PBEsol run on WC-type NbN (space group P-6m2), -2% uniaxial strain along [11-20] (remark: doubtful) finished: resistivity at 300 K = 27 μΩ cm [experiment: unstrained NbN (phase not stated): resistivity = 78 μΩ cm]
PBEsol run on zinc-blende gallium(III) phosphide (space group F4̄3m, no. 216), under 0.5 GPa pressure finished: elastic constant C44 = 67.12 GPa, Poisson's ratio (Hill average) = 0.247, longitudinal speed of sound in a polycrystal = 6.136 km/s, transverse speed of sound in a polycrystal = 3.558 km/s, elastic Debye temperature = 433.1 K [experiment: GaP (F-43m) at ambient pressure: Poisson's ratio = 0.31 (single crystal), longitudinal speed of sound = 6.3 km/s, transverse speed of sound = 3.75 km/s; GaP (cubic, F-43m) at ambient pressure: C44 = 70.5 GPa (single crystal); GaP (zincblende, F-43m) at ambient pressure: Debye temperature = 468 K]
GLLB-SC run on indium(I) iodide (space group Cmcm, no. 63) finished: mean electron effective mass = 0.22 electron masses
PBEsol run on diyttrium carbide (space group R3̄m, no. 166), -1.5% strain applied along the [0001] axis (remark: without LO-TO splitting) finished: highest zone-center phonon frequency = 394 cm⁻¹
r2SCAN run on cristobalite-type boron phosphate finished: mean electron effective mass = 0.56 electron masses
r2SCAN run on rock-salt tantalum monocarbide, under 12 GPa pressure finished: resistivity at 300 K = 16 μΩ cm [experiment: TaC (NaCl type, Fm-3m) at ambient pressure: resistivity = 30 μΩ cm]
PBEsol run on InLu₃P (space group Pm3̄m, no. 221) finished: Poisson's ratio (Hill average) = 0.237, longitudinal speed of sound in a polycrystal = 3.908 km/s, transverse speed of sound in a polycrystal = 2.293 km/s, elastic Debye temperature = 257.1 K
r2SCAN run on boron subphosphide (space group R3̄m, no. 166), -1.2% biaxial strain parallel to (0001) finished: volume = 9 Å³ per atom
PBEsol run on face-centered cubic palladium, +1.5% biaxial strain parallel to (001) finished: density = 12.07 g/cm³, mean distance to the nearest neighbour = 2.730 Å, shortest distance from Pd to its first shell of neighbours = 2.730 Å, longest distance from Pd to its first shell of neighbours = 2.781 Å, strain normal to the (001) plane = -2.251 % [experiment: unstrained Pd (Fm-3m): density = 12 g/cm³ (at STP)]
MACE-MPA-0 (machine-learned potential) run on GeSi (space group P3̄m1, no. 164), +3.6% strain applied along the [0001] axis finished: energy relative to the unstrained cell = 14.72 meV/atom, uniaxial stress, positive in tension = 5.804 GPa
GFN1-xTB (tight binding) run on SiSn (space group P6̄m2, no. 187), -0.8% biaxial strain parallel to (0001) finished: energy relative to the unstrained cell = 1.022 meV/atom, mean in-plane stress, positive in tension = -0.752 GPa
PBEsol run on AlCoNbRh (space group P4mm, no. 99) finished: bulk modulus = 219 GPa
EAM (force field) run on β1-AlCu₃, +1.6% biaxial strain parallel to (001) finished: volume = 11 Å³ per atom
PBEsol run on 2H-silicon carbide (space group P6₃mc, no. 186), -1% biaxial strain parallel to (101̄0) finished: longitudinal speed of sound in a polycrystal = 12.19 km/s, transverse speed of sound in a polycrystal = 7.569 km/s, elastic Debye temperature = 1147 K [experiment: unstrained SiC (3C, F-43m): Debye temperature = 1200 K; unstrained SiC (phase not stated): longitudinal speed of sound = 11800 m/s, or 11.8 km/s (ceramic, 1.8% porosity), transverse speed of sound = 7.27 km/s (approximate)]
MACE-MPA-0 (machine-learned potential) run on wurtzite beryllia, -0.5% biaxial strain parallel to (0001) finished: volume = 7 Å³ per atom [experiment: unstrained BeO (P63mc): volume = 6.90 Å³/atom (diffraction)]
LDA run on CMoN₂Ti₂ (space group P3m1, no. 156) (remark: doubtful: it includes the strain energy of another functional's geometry) finished: formation energy = -1.3 eV per atom